Calculated properties

At the DFT-r2SCAN level, the helium interstitial in rutile HfO2 shows a net spin moment change of the simulation cell after inserting one helium atom of 0.00 Bohr magnetons.

According to DFT-r2SCAN, CaLaLuHfO6 [Pc, no. 7] has a volume of 14 Å³/atom.

At the DFT-r2SCAN level, a dilute solid solution of oxygen in LuScC [R-3m, no. 166] shows a solution energy of O on the C site of -6.53 eV, a C-site substitutional solution enthalpy of O at solute saturation of 0.32 eV and a change in supercell volume on replacing one carbon atom with oxygen of -7.5 Å^3.

At the DFT-r2SCAN level, Li3Pd2H3 [Pmmm, no. 47] shows a net magnetic moment μ of 0.0 μB/atom.

According to DFT-r2SCAN, Fe14CoAl [Cmmm, no. 65] has a modulus of rigidity of 79 GPa and a Young modulus of 206 GPa.

According to r2SCAN+rVV10, a (20-1) slab of Bi3Sb2Te2 [C2/m, no. 12] has a surface formation energy of 0.4 J/m2.

According to the study of a defect in HSE06 (with r2SCAN+rVV10's lattice and size correction), In on Zn's site in CdZn4Te4S [Imm2] has a HSE06 defect acceptor level above the VBM of 1.95 eV, an ionisation energy of the defect's deepest level with respect to the nearer band edge (HSE06) of 0.09 eV and a HSE06 indium donor ionization energy of 0.09 eV.

According to a search for surface states (r2SCAN), Mg3Be8Al6Ge2N16 [P-3m1, no. 164] has a calculated surface band gap of 2.57 eV.

At the DFT-r2SCAN level, AcNiC2 [P41] shows a volume of 15 Å³/atom.

At the r2SCAN+D4 level, hexagonal BN shows a volume of 9 Å³/atom. In the lab, BN (P63/mmc) shows a volume of 9.04 Å³/atom (diffraction).

According to DFT-r2SCAN, GdSnTaO6 [P21/c, no. 14] has a density of 8.11 g/cm^3, an energy relative to the most stable decomposition products of 45 meV atom⁻¹ and a crystal binding energy relative to isolated atoms of 6.51 eV/atom.

At the DFT-r2SCAN level, Ga3P6N13 [R3m, no. 160] shows a net magnetic moment μ of 0.0 μB/atom.

According to DFT-r2SCAN, AcCo2Al9 [P6/mmm, no. 191] has a net magnetic moment μ of 0.0 μB/atom.

At the DFT-r2SCAN level, Cu3VSe4 [P-43m] shows a density of 5.32 g/cm^3, an energy relative to the most stable decomposition products of -124 meV atom⁻¹ and a crystal binding energy relative to isolated atoms of 3.89 eV/atom.

At the DFT-r2SCAN level, NH4Cd2ClF4 [Pnma] shows a net magnetic moment μ of 0.0 μB/atom.

According to r2SCAN+rVV10, KSr3N6 [P4/nmm] has a modulus of rigidity of 17 GPa and a Young modulus of 44 GPa.

According to DFT-HSE06, zircon-type HfSiO4 has a calculated band gap E_g of 7.3 eV. Experiment gives HfSiO4 (amorphous) a band gap of 6.0 eV.

At the DFT-r2SCAN level, Ba5In3HfTa3O18 [P3m1, no. 156] shows a formation energy per atom of -2.9 eV/atom.

According to DFT-r2SCAN, ordered Sn0.25Ge0.75O2 [P-421m, no. 113] has a net magnetic moment μ of 0.0 μB/atom.

At the r2SCAN+rVV10 level, La2C [R-3m] shows a formation energy per atom of -0.2 eV/atom.

According to DFT-r2SCAN, Ag8Ru8O27 [P1, no. 1] has a highest magnetic moment on any atom of 1.06 Bohr magnetons, a net magnetization of 0.03 T and an absolute spin polarisation at the Fermi level of 1 %.

According to DFT-r2SCAN, Pd2IrAsTe2 [Pnma] has a density of 10.16 g/cm^3, an energy relative to the most stable decomposition products of 142 meV atom⁻¹, a crystal binding energy relative to isolated atoms of 4.08 eV/atom and a density of states at the Fermi level of 0.49 per eV per atom.

At the DFT-r2SCAN level, SrRhAs [P213, no. 198] shows a modulus of rigidity of 20 GPa and a Young modulus of 56 GPa.

According to evGW0, Sc3TiRh4SbTe3 [P-43m, no. 215] has a calculated band gap E_g of 1.0 eV.

At the r2SCAN+rVV10 level, ordered Sr0.5Ca0.5S [R-3m, no. 166] shows a formation energy per atom of -2.5 eV/atom.

According to DFT-r2SCAN, Li12Mg3Hf2Zr7N18 [Cm, no. 8] has a modulus of rigidity of 108 GPa and a Young modulus of 260 GPa.

At the DFT-r2SCAN level, CaPt3Al2 [P6/mmm] shows a volume of 18 Å³/atom.

At the DFT-r2SCAN level, a (001) slab of Cs3Pt6Ge4Si2 [Fmmm, no. 69] shows a surface formation energy of 0.3 J/m2.

At the DFT-r2SCAN level, wolframite-type ScTaO4 shows a low-frequency dielectric constant of 22.

At the DFT-r2SCAN level, Fe4ZnGa [C2/m, no. 12] shows a volume of 12 Å³/atom.

At the DFT-r2SCAN level, Ge3Se4 [C2/m, no. 12] shows a formation energy per atom of -0.1 eV/atom.

According to r2SCANh, Li11CuZr4Nb4Te8O48 [P1, no. 1] has a calculated band gap E_g of 1.6 eV.